First-principles data

Compound; Symmetry; Case; Method; Remark; Result; observed
NbV3Se10; P1, No. 1; -; PET-OMat-S (machine-learned potential); -; formation enthalpy -0.45 eV atom⁻¹; -
MgCdZn3S5; R3m, No. 160; (0001) in-plane biaxial strain of +2%; PET-OMat-S (machine-learned potential); -; "E_strain 6.160 meV atom⁻¹; direction-averaged in-plane stress σip (positive for tension) 2.200 GPa"; -
La3Bi2Se; Immm, No. 71; -; SG4; -; calculated Eg 0.00 eV; -
Sc2HfIr2; P-3m1, No. 164; -; DFT-HSE06; -; DOS near EF (about ±0.2 eV) 0.493 states/eV per atom; -
LiTaOsSi; F-43m; -; PET-OMat-S+D3(BJ) (machine-learned potential); -; "VRH shear modulus G 109.4 GPa; E_Hill 280.2 GPa; single-crystal elastic constant C11 302.0 GPa; single-crystal elastic constant C12 168.5 GPa; single-crystal elastic constant C44 152.3 GPa; Poisson's ratio from the Hill-averaged bulk and shear moduli 0.281"; -
Sn3Ge3Se2Te4; Cm; -; rev-vdW-DF2; doubtful: the gap is so narrow that the bands may be inverted; mh* (harmonic average over directions) 0.181 m0; -
Sr2H4SeS3; Cm, No. 8; under uniaxial strain of -1% in the [001] direction; GW (G₀W₀@r2SCAN); -; calculated minimum direct energy gap 5.646 eV; -
ordered Ba0.375Sr0.625Sn2; Pm, No. 6; -; PET-OMAD-S (machine-learned potential); -; "isotropic aggregate VS 1.474 km s⁻¹; θD from elastic constants 154.1 K"; -
Sb3AlN3P; P3m1, No. 156; -; DFT-r2SCAN; -; "volumetric mass density 4.641 g/cm³; mean nearest-neighbour distance 2.164 Å; lattice parameter along the a axis 3.323 Å; c-axis length 17.41 Å; average first-shell bond length around the Sb site 2.442 Å"; -
CaLaPd2As2; C2/m, No. 12; -; DFT-PBEsol; -; calculated Eg 0.00 eV; -
TiMoGe; Pmm2, No. 25; -; DFT-PBEsol; -; "isotropic aggregate VS 3.074 km s⁻¹; θD from elastic constants 413.4 K"; -
SrPdAgGe2; F222; -; vdW-DF3-opt1; -; DOS near EF (about ±0.4 eV) 0.450 states/eV per atom; -
1T-PdSe2; -; pressurized to 10 GPa; DFT (LDA); -; calculated Eg 0.00 eV; PdSe2 (Pbca) at ambient pressure: band gap = 0.4 eV (powder, resistivity)
Sr2CaO3; P-3m1; -0.5% biaxial strain in the (0001) plane; DFT-r2SCAN; -; εzz (z normal to the (0001) plane) 0.319 %; -
CaCuZnAl; R3m, No. 160; -; DFT (LDA); -; "DOS near EF (about ±0.2 eV) 0.415 states/eV per atom; average electron speed at the Fermi level 6.580 10⁵ m/s"; -
Hg3PI3; Pm, No. 6; -; DFT-HSE06; -; lowest zone-centre optic mode frequency (negative when imaginary) 17.86 cm^-1; -